* orthorhombic lanthanum orthotantalate: r²SCAN mean high-frequency relative permittivity 4.692, direction-averaged n(0) 2.166 [experiment: LaTaO4 (monoclinic P21/c): electronic permittivity 4.63 (ceramic, 300 K, infrared reflectivity fit)]
* HgAlSeBr (No. 8): MACE-MPA-0 (machine-learned potential) (remark: doubtful) lowest zone-center optical phonon frequency (negative if imaginary) 12.92 cm⁻¹
* Na2ZnSiS2Se2 (No. 42), biaxially strained by +1.2% in the (010) plane: r²SCAN low-frequency dielectric constant 7.4
* NbPtAl2 (No. 123), +1.5% [001] uniaxial strain: r²SCAN density of electronic states g(E) within roughly 0.2 eV on either side of the Fermi level 0.432 states/eV per atom, Fermi-surface average of v_F 4.601 10⁵ m/s, stress along the uniaxial loading direction (positive for tension) 0.206 GPa
* In2AlP2As (No. 119): LDA theoretical energy gap 0.98 eV
* Ti3Ir2ZnGaAl2 (No. 38): SevenNet-l3i5 (machine-learned potential) (remark: without LO-TO splitting) highest-frequency Γ mode without LO–TO splitting 322 cm⁻¹
* RhNiSi4 (No. 166): PET-OMat-S (machine-learned potential) K_0 153 GPa
* RbNCO (No. 160): r²SCAN (remark: without LO-TO splitting) highest-frequency Γ mode without LO–TO splitting 2253 cm⁻¹
* Ba2MgB2O6 (C2/m), on the lattice of Sr2MgB2O6: PBEsol mean NN distance 1.663 Å, ⟨d⟩ from the Ba site to its 9 NNs 2.702 Å
* Cr3WSb8 (P422), -3.6% biaxial strain in the (110) plane: LDA magnetic moment 0.58 Bohr magnetons per atom
* Hf2TaSe4Te2 (No. 156), +1% [1-100] uniaxial strain: r2SCAN+D3(BJ)-ATM density of electronic states g(E) within roughly 0.2 eV on either side of the Fermi level 0.352 states/eV per atom, strain-induced change in total energy 0.825 meV per atom, stress along the uniaxial loading direction (positive for tension) 1.011 GPa
* K2TlAsCl6 (R3): PBEsol hole eff. mass (directional harmonic avg.) 0.318 m_e, G_H 6.53 GPa, E_Hill 17.62 GPa, C11 30.96 GPa, C12 18.68 GPa